We ran HSEsol on a neutral vanadium-site vacancy (v(V)) in rhombohedral intermetallic Zr2VAl3 (#166) (24-atom simulation cell) and found that its density of electronic states g(E) within roughly 0.4 eV on either side of the Fermi level is 0.587 states/eV per atom.

When As-site Si (Si(As)) in trigonal Sc3AsS2 (#164) (1 out of 4) is calculated with DFT-PBEsol, the density of electronic states g(E) within roughly 0.4 eV on either side of the Fermi level is 0.399 states/eV per atom.

When tetragonal strontium iron selenide (SrFe2Se4) (#87) is calculated with DFT-PBEsol, the density of electronic states g(E) within roughly 0.4 eV on either side of the Fermi level is 0.757 states/eV per atom, the spin polarisation in the vicinity of the Fermi level is -8.83 % and the maximum local spin moment is 0.371 Bohr magnetons.

We ran DFT-PBEsol on tetragonal Zn4SSePoTe (#82) and found that its longitudinal acoustic velocity (polycrystalline average) is 3.895 km s⁻¹, its shear sound speed (polycrystalline) is 2.050 km s⁻¹ and its θ_D^el is 233.8 K.

When Sb-site As (As(Sb)) in tetragonal indium aluminum antimonide (InAl3Sb4) (#121) (dopant: As, 6.25%) is calculated with TASK, the theoretical largest energy gap near the Fermi level is 1.680 eV and the theoretical gap between the highest occupied and lowest unoccupied levels is 1.680 eV.

When a neutral S vacancy in Ge2STe (Cc) (32-atom cell, from the pure elements) is calculated with MS1 (remark: doubtful: it includes the strain energy of another functional's geometry), the energy of formation is 1.45 eV.

When the (10-11) facet of hexagonal diamond Si (7.3 Å layer with hydrogen surface passivation) is calculated with HSE12s, the theoretical energy band gap is 1.73 eV. As measured, bulk Si (4-layer polytype, P63/mmc) has a band gap of 1.2 eV (optical transmission).

We ran r2SCAN+rVV10 on a sheet of PbSnSSe (Pm) (2 layers) (remark: doubtful) and found that its VBM depth below vacuum is 5.18 eV.

We ran r2SCAN+rVV10 on a neutral Se-site vacancy (V(Se)) (site 2 of 5) in trigonal Sn3GeS3Se5 (#156) (48-atom supercell, referenced to the pure elements) and found that its energy of formation is 1.57 eV.

When the (10-11) facet of hexagonal Ge5Si (#189) (8.8 Å layer with hydrogen surface passivation) is calculated with DFT-r2SCAN, the γ (relative to bulk and molecular H2) is 0.376 J/m².

We ran DFT-PBEsol on a neutral Sn-site vacancy (V(Sn)) (site 2 of 2) in orthorhombic hafnium tin oxide (HfSnO4) (#47) (24-atom simulation cell) and found that its total spin magnetic moment of the cell is 3.969 Bohr magnetons and its maximum local spin moment is 0.581 Bohr magnetons.

We ran DFT-r2SCAN on tetragonal intermetallic Fe2Pt3Ni3 (#98) and found that its density of electronic states g(E) within roughly 0.4 eV on either side of the Fermi level is 0.634 states/eV per atom, its spin polarisation in the vicinity of the Fermi level is -57.55 % and its maximum local spin moment is 3.426 Bohr magnetons.

When the (100) facet of tetragonal intermetallic Nb3Al2 (#127) (t_film = 7.0 Å) is calculated with DFT-r2SCAN, the density of electronic states g(E) within roughly 0.2 eV on either side of the Fermi level is 0.850 states/eV per atom.

When Rh-site In (In(Rh)) in hexagonal strontium rhodium nitride (Sr3RhN3) (#176) (1 out of 4) is calculated with DFT-PBEsol, the density of electronic states g(E) within roughly 0.4 eV on either side of the Fermi level is 0.615 states/eV per atom.

We ran DFT-PBEsol on the (100) facet of orthorhombic indium gallium aluminum phosphide (InGaAl3P5) (#44) (t_film = 3.9 Å) and found that its theoretical direct band gap is 1.697 eV.

We ran r2SCAN+rVV10+SOC on tetragonal intermetallic TiWRu3Co3 (#115) and found that its density of electronic states g(E) within roughly 0.4 eV on either side of the Fermi level is 1.011 states/eV per atom.